Computed values

## monoclinic TaMoIr₁₀ in C2/m
r2SCAN meta-GGA results
V/N: 14.5 A^3/atom

## monoclinic NaNiO₂ in P2₁/c
DFT (PBEsol) results
V/N: 9.8 A^3/atom
measured: NaNiO2 (C2/m): volume 9.98 Å³/atom (diffraction)

## Zr3SiO8 in I-42m
SevenNet-0 (machine-learned potential) results
V/N: 11.1 A^3/atom

## RbY2TlS4 in P-6m2
rSCAN results
V/N: 26.6 A^3/atom

## trigonal Mn₂SnNi₉ in P-3m1
DFT (PBEsol) results
V/N: 11.3 A^3/atom

## cubic Zn₄OTe₃ in P-43m
TM results
V/N: 22.9 A^3/atom

## orthorhombic PtPd₂Ga in Fmmm
HSE06 hybrid DFT results
V/N: 14.8 A^3/atom

## hexagonal ordered Mg₀.₅Zn₁.₅Pd in P6/mmm
HISS+SOC results
V/N: 16.3 A^3/atom

## tetragonal AgSc₂AsSe₂ in I-4m2, +2% uniaxial strain parallel to [100]
optB86b-vdW results
V/N: 27.5 A^3/atom

## orthorhombic CaCdZn₂S₄ in Amm2, -0.75% uniaxial strain parallel to [100]
PET-MAD-S 1.6 (machine-learned potential) results
V/N: 23.4 A^3/atom

## tetragonal MgAuCu₂ in I4/mmm
DFT (PBEsol) results
V/N: 14.2 A^3/atom

## InGa3As4 in P3m1
r2SCAN meta-GGA results
V/N: 24.2 A^3/atom

## rhombohedral Zr₂PdAl₃ in R-3m, +3% uniaxial strain parallel to [1-100]
EAM (force field) results
remark: doubtful: it relaxed to a cell whose proportions differ from the given one's by over 8%
V/N: 18.5 A^3/atom

## SrZn2AlSi in C2
r2SCAN meta-GGA results
V/N: 19.5 A^3/atom

## tetragonal CaFI in P4/nmm
r2SCAN meta-GGA results
V/N: 24.9 A^3/atom

## monoclinic Ba₂LaNbO₆ in C2/m, -1% uniaxial strain parallel to [100]
PET-MAD-S 1.6 (machine-learned potential) results
V/N: 16.1 A^3/atom
measured: unstrained Ba2LaNbO6 (C2/m): volume 16.10 Å³/atom (diffraction)